Computed values

Within PBEsol, Zn4SSe3 (P3m1, #156) (under 3 GPa pressure) is found to have a volume of 20.7 Å³/atom.
Within r²SCAN+SOC, B7PSb6 (I-4m2, #119) (remark: doubtful: the gap is so narrow that the bands may be crossed or inverted) is found to have a theoretical band gap of 0.06 eV.
GaAlSb2 (R3m, #160) was studied in HSE06 (remark: without LO-TO splitting), where its highest zone-center phonon frequency equals 331 cm-1.
Within HSE06, anti-B-sesquioxide-type Mg3N2 (C2/m) is found to have a volume of 11.5 Å³/atom.
Mg4ZnO5 (Immm, #71) was studied in WC, where its mean electron effective mass equals 0.31 m_e.
TiZn2Ge (P4/mmm, #123) (using the HfZn2Ge cell parameters) was studied in PBEsol+DMFT, where its largest lasting moment of a d shell in the paramagnet equals 0.199 μB, its largest instantaneous moment of a d shell equals 1.712 μB and its mass enhancement of the quasiparticles equals 1.184.
Within r²SCAN+SOC, CaMgAgAuGa (C2221, #20) is found to have a volume of 21.2 Å³/atom.
Yb2O2Se (P-3m1) was studied in r2SCAN, where its volume equals 16.8 Å³/atom. Experiment gives it a volume of 16.41 Å³/atom (diffraction).
Fe2P-type palladium silicide was studied in PBEsol, where its formation energy equals -0.76 eV/atom. In experiments on Pd2Si (P-62m), the formation enthalpy is -240 kJ/mol, or -0.828 eV/atom (298 K).
D019 AlZr3 was studied in r2SCAN, where its volume equals 21.1 Å³/atom. As measured, AlZr3 (Pm-3m) has a volume of 21.18 Å³/atom (diffraction).
Within HSE06, Mg3Cu2Tl (P4/mmm) is found to have a theoretical band gap of 0.00 eV.
A15 trichromium silicide (-3.6% isotropic strain within the (001) plane) was studied in HSE06, where its lowest optical phonon at the zone centre (negative if imaginary) equals 226.9 cm⁻¹.
Within SevenNet-l3i5 (machine-learned potential), MgHfPtZn (F-43m, #216) (under 5 GPa pressure) is found to have a lowest optical phonon at the zone centre (negative if imaginary) of 65.72 cm⁻¹.
Within r2SCAN, SrCaBi2O6 (R3) (-2.25% biaxial strain in the (10-10) plane, other dimensions held) is found to have a static dielectric constant of 20.4.
Within HSE06+D3(BJ), InAlS3 (C2/m, #12) is found to have a formation energy of -0.96 eV/atom.
SnSi7 (I-42m, #121) was studied in PBEsol on HSE06 bands+SOC (remark: doubtful), where its hole mobility at 300 K (in the basal plane) equals 1535 cm²/(V s), its hole mobility at 300 K (along c) equals 1407 cm²/(V s), its hole mobility at 300 K (in the strained plane, on average) equals 1535 cm²/(V s) and its hole mobility at 300 K (normal to the strained plane) equals 1407 cm²/(V s).